| formula | space group | system | functional | result | measured |
|---|---|---|---|---|---|
| beta-Si3N4 | - | +2% uniaxial strain along [0001] | DFT-HSE06 | calculated smallest direct gap 5.699 eV | unstrained Si3N4 (cubic spinel, Fd-3m): band gap = 4.8 eV (powder, soft X-ray absorption and emission spectroscopy) |
| AgCuGeS2Te | Cm | -1.5% biaxial strain in the (010) plane | DFT-PBEsol | energy relative to the unstrained cell 3.634 meV/atom; mean in-plane stress, positive in tension -1.746 GPa | - |
| Mg2SrO3 | Immm | - | MACE-MPA-0 (machine-learned potential) | volume 13 Å³/atom | - |
| chalcopyrite SnMgP2 | - | - | DFT-PBEsol | formation energy -0.3 eV/atom | - |